Computed values

FrSnBr₃ (Pm3̄m) | PET-MAD-S 1.6+D3(BJ) (machine-learned potential) | shear modulus (Hill average) 9.08 GPa | Young's modulus (Hill average) 24.16 GPa | elastic constant C11 57.02 GPa | elastic constant C12 6.96 GPa | elastic constant C44 3.86 GPa | Poisson's ratio (Hill average) 0.330
CsPbCl2Br (Cmmm) | LDA | theoretical widest gap near the Fermi level 1.663 eV | theoretical gap between filled and empty levels 1.663 eV; vs observed: CsPbCl2Br (alloy, Pnma): band gap = 2.88 eV
ordered Ba₀.₇₅Sr₀.₂₅Ir (Pm) | PET-OMat-S (machine-learned potential) | bulk modulus 53 GPa
sanguite (KCuCl3) (P21/c), (001) surface, 8.6 Å film | vdW-DF2 (remark: not the ground state) | net magnetic moment 0.03 μB/atom
Co8Fe4SiGe3 (Pm-3m) | PBEsol | density of states within about 0.4 eV of the Fermi level 1.175 states/eV per atom | spin polarisation near the Fermi level -66.80 % | largest spin moment on one atom 2.733 μB | magnetocrystalline anisotropy (positive for an easy axis) 0.000 meV/atom | magnetocrystalline anisotropy per volume (positive for an easy axis) 0.000 MJ/m³ | orbital moment of the most magnetic element 0.071 μB
CaMg₄Au₂ (P4₂/mnm) | PET-MAD-S 1.6 (machine-learned potential) | volume 21.9 Å³/atom
CaPdO₃ (Cmcm), neutral vacant O site (VO) (4-fold site), vs. pure elements, 30 atoms/cell | r²SCAN | formation energy 2.26 eV
Ir₂Pt (Cmcm), Ni dopant on a Pt site (NiPt), 1 of 12 replaced | HSE06 | substitution energy 0.11 eV
Ca₄Pt₃(101̄1) (R3̄m), thickness t = 8.3 Å | PET-OMat-S (machine-learned potential) | surface energy 0.69 J/m2
V6Mo2Mn (C2/m), (001) surface, 6.3 Å film | r²SCAN | density of states within about 0.2 eV of the Fermi level 1.065 states/eV per atom
Ag₂TlAlS₄ (I4̄) | PBEsol | formation energy -0.45 eV/atom
Ir₆NiGa₅, (001)-cut slab, slab thickness ca. 13 Å, Miller indices {110} in the underlying cubic lattice, Cd substitution at the outermost Ga positions | HSE06 | density of states within about 0.2 eV of the Fermi level 0.244 states/eV per atom | spin polarisation near the Fermi level -1.75 % | largest spin moment on one atom 1.370 μB